Calculated properties

hexagonal C2 Si1 Ti1 in P63mc, hexagonal was studied in DFT (PBEsol), where its frequency of the lowest Γ-point optical mode (negative values denote imaginary frequencies) equals 75.73 cm-1. orthorhombic Ta1 Ti1 W6 in Pmmm, orthorhombic was studied in PET-MAD-S 1.6 (machine-learned potential), where its bulk modulus K equals 206 GPa. A 2D form of ordered Mo0.5W0.5S2 (biaxial strain ε∥ = +3%) was studied in PET-MAD-S 1.6+D3(BJ) (machine-learned potential) (remark: without LO-TO splitting), where its highest phonon wavenumber at q = 0 (without LO–TO splitting) equals 411 cm-1. Within PBEsol+D3(BJ), trigonal Al3 Ga1 In2 N6 in P3m1, trigonal (10 GPa) is found to have a me* of 0.20 m_e. Within mBJ, gaspéite (nickel carbonate) ([11-20]–[1-100] shear strain: +3%) is found to have a magnetic moment per atom of 0.00 μB per atom. PbSnO2 in P4mm was studied in DFT-LDA, where its me* equals 0.24 m_e. Within DFT (PBEsol), simple cubic antimony is found to have a V/N of 28.7 Å3/atom. Measurements on Sb (Pm-3m) find a volume of 31.55 Å³/atom (diffraction). Al2PAs in P-4m2 (P-4m2 order with 22% unlike pairs) was studied in DFT (PBEsol), where its V/N equals 21.7 Å3/atom. Within Tersoff (force field), α-quartz silica (under biaxial strain of -1% in the (0001) plane) is found to have a V/N of 13.6 Å3/atom. Experimentally, unstrained SiO2 (P3221) has a volume of 12.57 Å³/atom (diffraction). Within WC, monoclinic ordered Ta0.5Nb0.5As0.375P0.625 in Pm, monoclinic is found to have an average DOS within approximately ±0.4 eV of the Fermi level of 0.237 states/eV per atom. trigonal Co2 Mg1 O3 in P3m1, trigonal was studied in CHGNet 0.3.0 (machine-learned potential) (remark: not the ground state), where its C44 equals 18.99 GPa, its ν (Hill average) equals 0.396, its longitudinal sound velocity vl (polycrystalline) equals 5.413 km/s, its speed of sound (shear waves, polycrystal) equals 2.248 km/s and its θD^el equals 328.3 K. Within GW (G0W0 from PBE), SrBaZr2O6 in P4/mmm is found to have a calculated direct band gap of 4.959 eV. cubic Au1 Cr4 In1 Te8 in F-43m, cubic was studied in DFT (r2SCAN), where its magnetic moment per atom equals 0.85 μB per atom. Within PET-OMat-S+D3(BJ) (machine-learned potential), monoclinic ordered Ge0.5Si2.5N4 in Pm, monoclinic (under biaxial strain of -1.2% in the (010) plane) is found to have a V/N of 10.6 Å3/atom. Within DFT (r2SCAN), PbS2 in I4/mcm is found to have a V/N of 23.8 Å3/atom. hexagonal ordered Ta0.5Nb0.5N in P-6m2, hexagonal (uniaxial strain ε = +2.4% along [1-100]) was studied in DFT (PBE), where its V/N equals 11.1 Å3/atom. AgInPCl in P-6m2 was studied in DFT (PBE), where its average DOS within approximately ±0.2 eV of the Fermi level equals 0.514 states/eV per atom and its mean carrier speed at the Fermi energy equals 5.295 10⁵ m/s. tetragonal Cu1 K1 N2 Nb1 in P-4m2, tetragonal was studied in DFT (r2SCAN), where its average DOS within approximately ±0.2 eV of the Fermi level equals 0.501 states/eV per atom. tetragonal As3 Ga1 In2 in I-4m2, tetragonal (under biaxial strain of -2.4% in the (001) plane) was studied in DFT (PBE), where its total energy per atom referenced to zero strain equals 8.657 meV per atom and its direction-averaged in-plane stress σip (positive for tension) equals -2.060 GPa. Within PW91, monoclinic zirconia (7.5 GPa) is found to have a V/N of 11.5 Å3/atom. Experiment gives ZrO2 (P21/c) at ambient pressure a volume of 11.88 Å³/atom (diffraction). Within PBE+D3(BJ), trigonal ordered ZnS0.5Te0.5 in P3m1, trigonal (under biaxial strain of -0.75% in the (11-20) plane) is found to have a me* of 0.14 m_e. Within DFT (PBE), trigonal ordered Sn0.4Si0.6C in P3m1, trigonal is found to have a mh* (harmonic average over directions) of 0.508 m_e. Within DFT (r2SCAN), In8P7As in Cm is found to have a V/N of 26.1 Å3/atom. A 2D form of tungsten ditelluride (WTe2) was studied in HSEsol (remark: doubtful: the step to a band edge, which was taken from another method's bands, may not hold here), where its calculated direct band gap equals 1.740 eV. C2/c clinoferrosilite (ferrous metasilicate) (collinear AFM, moments changing sign from one (001) plane to the next) was studied in DFT (PBEsol), where its calculated direct band gap equals 0.477 eV. Within DFT (PBE), tetragonal cesium aluminum hydride (CsAlH4) in I-4m2, tetragonal is found to have a mass density of 2.210 g/cm^3, a mean nearest-neighbour distance of 1.883 Å, an a of 7.275 Å, a c-axis lattice parameter of 4.654 Å and an average Cs-site bond length (8 nearest neighbors) of 3.266 Å. rhombohedral As2 Cd1 K4 in R-3m, rhombohedral was studied in HSE06@PBE, where its calculated direct band gap equals 1.336 eV. trigonal Pt1 Se2 Te2 Ti1 in P-3m1, trigonal (3 GPa) was studied in rev-vdW-DF2, where its V/N equals 22.7 Å3/atom. Within RPBE, MgO in Fm-3m (+1.2% biaxial strain in the (111) plane) is found to have a V/N of 10.3 Å3/atom. In experiments on unstrained MgO (Fm-3m), the volume is 9.33 Å³/atom (diffraction). Within DFT (PBE), hcp scandium (1.5 GPa) is found to have a V/N of 24.0 Å3/atom. Experimentally, Sc (P63/mmc) at ambient pressure has a volume of 24.81 Å³/atom (diffraction). Within DFT (r2SCAN), double perovskite BYNO (under biaxial strain of +0.75% in the (001) plane) (remark: doubtful) is found to have a mh* (harmonic average over directions) of 1.463 m_e. zinc-blende SiGe in F-43m was studied in DFT (PBE) (remark: doubtful: it includes the strain energy of another functional's geometry), where its E_f equals 0.03 eV atom⁻¹.